Computed values

crystal & space group & system & functional & remark & result & measured \\
\hline
TiNbN2 & I41/amd & - & DFT-LDA & doubtful: it includes the strain energy of another functional's geometry & ΔE_f -1.80 eV atom⁻¹ & - \\
Zn2STe & P3m1 & (11-20) surface, 8.1 Å film & PBEsol+D3(BJ) & doubtful: it includes the strain energy of another functional's geometry & surface energy per unit area 0.47 J m⁻² & - \\
A15 V3Ge & #223 & Al dopant on a Ge site (Al_{Ge}), 1 in 8 & DFT (PBEsol) & - & substitution energy E_sub 1.06 eV & - \\
(100)-oriented orthorhombic InBAlAs3 surface & #44 & 3.8 Å film & revPBE+D3(BJ) & - & VBM depth below vacuum 4.44 eV & - \\
geversite (platinum diantimonide) & - & (001) surface plane, 12.9 Å film & DFT (PBEsol) & - & VBM depth below vacuum 4.62 eV & - \\
(0001)-oriented hcp copper surface & - & 10.3 Å film & DFT-LDA & - & calculated bandgap energy 0.00 eV & bulk Cu (Fm-3m): band gap = 0 eV (a metal, no gap) \\
(010)-oriented MoO2-type technetium(IV) oxide surface & - & 9.5 Å film & r2SCAN meta-GGA & - & calculated bandgap energy 0.00 eV & - \\
rhombohedral MoSeTe & #160 & sheet, 4 layers & PBE+D3(BJ) & - & nearest-neighbor distance averaged over all atoms 2.594 Å; thickness between the outermost atoms 23.11 Å; mean interlayer d-spacing 6.541 Å & - \\
BiTeI (bismuth tellurium iodide) & - & Si dopant on a Bi site (SiBi) in a sheet, under +0.75% of biaxial strain in its plane, 8.33% Si & HSE06 hybrid DFT & doubtful & VBM depth below vacuum 5.67 eV & - \\
CaB6 & Pm-3m & (110) surface, 5.9 Å film & DFT-LDA & doubtful: it includes the strain energy of another functional's geometry & surface energy per unit area 3.16 J m⁻² & - \\
L12 Fe3Ni & - & - & DFT (PBEsol) & - & mass per unit volume 8.935 g cm⁻³; nearest-neighbor distance averaged over all atoms 2.459 Å; lattice parameter a 3.477 Å; mean interatomic distance between iron and its 12 nearest neighbouring atoms 2.459 Å; mean interatomic distance between nickel and its 12 nearest neighbouring atoms 2.459 Å & - \\
L12 TiPt3 & Pm-3m & (111) surface, 4.5 Å film & DFT (PBEsol) & - & surface energy per unit area 2.01 J m⁻² & - \\
(10-10)-oriented trigonal vanadium molybdenum arsenide VMoAs2 surface & #164 & 5.7 Å film & DFT-LDA & doubtful: it includes the strain energy of another functional's geometry & surface energy per unit area 1.49 J m⁻² & - \\
LaSbTe & P4/nmm & (100) surface, 4.4 Å film & DFT (PBEsol) & - & VBM depth below vacuum 4.92 eV & - \\
(11-20)-oriented hexagonal tungsten mononitride surface & #187 & 7.2 Å film & DFT (PBEsol) & doubtful: it includes the strain energy of another functional's geometry & surface energy per unit area 2.50 J m⁻² & - \\
rhombohedral ZnGeAs2 (zinc germanium diarsenide) & #160 & (11-20) surface plane, 8.0 Å film & DFT (PBE) & - & VBM depth below vacuum 4.86 eV & - \\
tetragonal hafnium titanium nitride Hf2Ti3N5 & #139 & - & DFT (PBE) & - & electronic density of states near the Fermi level (within about 0.4 eV) 0.378 states/eV per atom & - \\
(010)-oriented monoclinic W2MoGe2Si4 surface & #12 & 6.9 Å film & PET-OMat-S (machine-learned potential) & - & surface energy per unit area 1.83 J m⁻² & - \\
trigonal Si6GeC5 & #157 & Bi dopant on a Si site (BiSi) (site 2 of 3), 5.56% Bi & DFT (PBE) & doubtful: the moment doesn't fit the electron count, so bands are partly filled on this k-mesh & total magnetization of the cell 0.775 μB; maximum atom-resolved spin moment 0.097 μB & - \\
tetragonal ruthenium cobalt silicide Ru2Co3Si5 & #123 & Ir dopant on a Co site (IrCo) (14-fold site), 1 in 12 & PET-OMat-S (machine-learned potential) & - & substitution energy E_sub 0.31 eV & - \\
monoclinic LiAgCO3 & #4 & - & r2SCAN meta-GGA & doubtful & hole conductivity effective mass (directional harmonic mean) 2.142 mₑ & - \\
trigonal magnesium zinc oxide MgZn5O6 & #156 & - & r2SCAN meta-GGA & - & calculated bandgap energy 1.42 eV & - \\
BaTeS2 & P-421m & (100) surface, 3.6 Å film & r2SCAN meta-GGA & - & surface energy per unit area 0.45 J m⁻² & - \\
tetragonal scandium gold tin germanide Sc2Au2SnGe & #115 & Mg dopant on a Sc site (MgSc) (site 2 of 2), 1 in 8 & r2SCAN meta-GGA & - & lattice parameter a 4.497 Å; c 6.333 Å; ⟨d_NN⟩ (dopant site, 4-fold coordination) 2.707 Å; atomic volume change ΔΩ/Ω_0 -0.067 % & - \\